Crystal, Space group, System, Functional, Remark, Calculated band gap [eV], experimental value
Nowotny–Juza LiCdP, -, structure from r2SCAN relaxation, G₀W₀@HSE06, -, 1.58, band gap = 1.3 eV (half-Heusler)
CePO4, P21/c, -, B3LYP, -, 4.49, -
triclinic K2Au2SnS4, P-1, geometry optimized at the r²SCAN+rVV10 level, r2SCANh, -, 2.65, band gap = 2.78 eV
chalcopyrite AgAlTe2, -, geometry optimized at the r²SCAN+rVV10 level, B3LYP, -, 2.40, "band gap = 2.27 eV (chalcopyrite, direct)"
B3 BeTe, -, structure from r2SCAN relaxation, "HSE06, changed by as much as spin-orbit coupling changes the semilocal one", -, 2.41, band gap = 2.7 eV (zincblende)
triclinic Tl4Ta2S11, P-1, -, OFR2, -, 1.48, -
tetragonal Cu2ZnGeSe4, I-4, -, HSEsol, -, 1.17, "band gap = 1.38 eV (powder, diffuse reflectance)"
defect chalcopyrite CdIn2Te4, -, geometry optimized at the r²SCAN+rVV10 level, DD-RSH-CAM with spin-orbit coupling, -, 1.61, band gap = 1.15 eV (indirect)
Na2WO4, Fd-3m, -, B3LYP, -, 6.98, -
monoclinic PbCrO4, P21/c, -, vdW-DF3-opt2, -, 1.78, "band gap = 2.3 eV (monazite, monoclinic P21/n, optical absorption)"
tetragonal CsAuI3 perovskite, I4/mmm, on the r2SCAN+rVV10 structure, B3LYP, -, 1.10, band gap = 1.31 eV
rocksalt CrN, Fm-3m, structure from r2SCAN relaxation, CAM-B3LYP, -, 4.17, -
orthorhombic CsPbBr3, Pnma, geometry optimized at the r²SCAN+rVV10 level, an optimally tuned hybrid with spin-orbit coupling, -, 2.37, -
orthorhombic perovskite NaOsO3, -, -, r2SCANh, -, 1.49, "band gap = 0.1 eV (extrapolated to 0 K, by optical conductivity)"
monoclinic Ba3Sr2Ti5O15, C2/m, structure from r2SCAN relaxation, mTASK, -, 2.81, "Ba0.6Sr0.4TiO3 (alloy, Pm-3m): optical gap = 3.1 eV (ceramic, UV-vis absorption)"
Na2W2O7, Cmce, -, PBE+D3, D3 may have made this false, 3.89, -